First-principles data

With r2SCAN+rVV10, we obtain for monoclinic CuAs₂F₇ (Cm, no. 8) a formation energy of -1.99 eV/atom.
With DFT (r2SCAN), we obtain for orthorhombic Rb₂NiSb₂ (Cmcm, no. 63) a magnetic moment of 0.00 μB/atom.
With DFT (r2SCAN), we obtain for cubic MgCrF₃ (Pm3̄m, no. 221) a volume of 12.0 Å³/atom.
Calculations on cubic Rb₂KInCl₆ (Fm3̄m, no. 225) with r2SCAN+rVV10 yield a density of 2.85 g/cm³, an energy above competing phases of 46 meV/atom and a cohesive energy of 3.29 eV/atom.
Calculations on tetragonal LiYbF₄ with r2SCAN+rVV10 yield a shear modulus of 34 GPa and a Young's modulus of 92 GPa.
With r2SCAN+U, we obtain for orthorhombic FeVO₄ (Cmcm, no. 63) a spin polarisation of a current along its best direction of 0.0 %, a largest altermagnetic splitting of 0.00 eV, a mean altermagnetic splitting of 0.000 eV and a lead of the best altermagnetic order over the best other of -2.8 meV per magnetic atom.
With HSE06 under pressure (with r2SCAN+rVV10's cells and pressures), we obtain for cubic Rb₂LiInBr₆ (Fm3̄m, no. 225) a HSE06 gap's slope with the logarithm of the volume of -0.99 eV and a least direct HSE06 gap's slope with the logarithm of the volume of -0.99 eV.
Calculations on hexagonal AlNb₃O₆ (P6₃/mcm, no. 193) with DFT-PBEsol yield a density of 6.18 g/cm³.
With r2SCAN+rVV10, we obtain for tetragonal CaBiO₂Br (I4mm, no. 107) a density of 6.21 g/cm³, an energy above competing phases of 5 meV/atom and a cohesive energy of 4.52 eV/atom.
Calculations on U2Fe2Sn (P4/mbm) with DFT (r2SCAN) yield a magnetic moment of 0.27 μB/atom.
With DFT-PBE, we obtain for L12 TiPt₃ (Pm3̄m, no. 221) a magnetic moment of 0.00 μB/atom.
With DFT (r2SCAN), we obtain for monoclinic Ca₂MnFe₂O₈ (C2, no. 5) a magnetic moment of 0.00 μB/atom.
With HSE06 with spin-orbit coupling, we obtain for rhombohedral Li₃ZnInGe₂ (R3m, no. 160) a theoretical band gap of 0.14 eV.
Calculations on orthorhombic NaMo₂O₄ (Pnma, no. 62) with r2SCAN+rVV10 yield a volume of 10.3 Å³/atom.
With r2SCAN+rVV10, we obtain for monoclinic CsHg₂Se₃ (C2, no. 5) a density of 6.49 g/cm³, an energy above competing phases of 53 meV/atom and a cohesive energy of 2.28 eV/atom.
With DFT (r2SCAN), we obtain for cubic UCo₂Sn (Fm3̄m, no. 225) a formation energy of -0.12 eV/atom.
Measurements on SrTe (Fm-3m) find a smallest direct gap of 3.6 eV (optical spectroscopy). With hybrid DFT (HSE06), we obtain for NaCl-type SrTe a theoretical least direct gap of 3.29 eV.
With r2SCAN+rVV10, we obtain for Sr3CaSiI4 (C2/m) a formation energy of -1.46 eV/atom.
With r2SCAN+rVV10, we obtain for trigonal ZnMn₄S₅ (P3m1, no. 156) a formation energy of -1.07 eV/atom.
With DFT (r2SCAN), we obtain for triclinic Zn₇In₁₁Sn₇P₂₅ (P1, no. 1) a formation energy of -0.31 eV/atom.
With hybrid DFT (HSE06), we obtain for cubic Tl₃TaS₄ (I4̄3m, no. 217) a formation energy of -0.76 eV/atom.
With DFT (r2SCAN), we obtain for triclinic FePdF₅ (P1̄, no. 2) a largest atomic moment of 3.88 μB, a magnetisation of 0.39 T and a lead of parallel spins over the best other order of 18.5 meV per magnetic atom.
With DFT (r2SCAN), we obtain for cubic V₆WRe (Pm3̄, no. 200) a bulk modulus of 232 GPa.
Calculations on tetragonal Cs₂AgPdCl₅ (P4/mmm, no. 123) with hybrid DFT (HSE06) yield a theoretical least direct gap of 2.18 eV.
With DFT-PBE, we obtain for hexagonal TbNiIn (P6̄2m, no. 189) (remark: 4f moments left out) a magnetic moment of 0.00 μB/atom.
Calculations on rhombohedral Ca₄FeO₅ (R3̄m, no. 166) with r2SCAN+rVV10 yield a formation energy of -2.86 eV/atom.
When LiBO2 (P21/c) is measured, the optical gap is 7.56 eV (vacuum-UV transmission cutoff). Calculations on monoclinic LiBO₂ (P2₁/c, no. 14) with hybrid DFT (HSE06) yield a theoretical least direct gap of 7.41 eV.
Calculations on monoclinic KV₂SiO₆ (C2, no. 5) with the learned potential PET-OMATPES, at its own relaxed structure and not DFT's yield a volume in a learned potential, at its own relaxed structure of 12.21 Å³ per atom, a formation energy in a learned potential, at its own relaxed structures of -2.657 eV per atom and an energy above rivals in a learned potential, at its own relaxed structures of 29 meV per atom.
With DFT-PBE, we obtain for Tl2ThCl6 (Fd-3m) a volume of 93.3 Å³/atom.
With r2SCAN+rVV10, we obtain for Li7Ca6 (R-3m) a volume of 31.4 Å³/atom.
With DFT (r2SCAN), we obtain for tetragonal MnRuPt₈ (P4/m, no. 83) a volume of 15.0 Å³/atom.
With DFT-PBE, we obtain for orthorhombic ordered In₀.₅Al₀.₅S (Fdd2, no. 43) a magnetic moment of 0.00 μB/atom.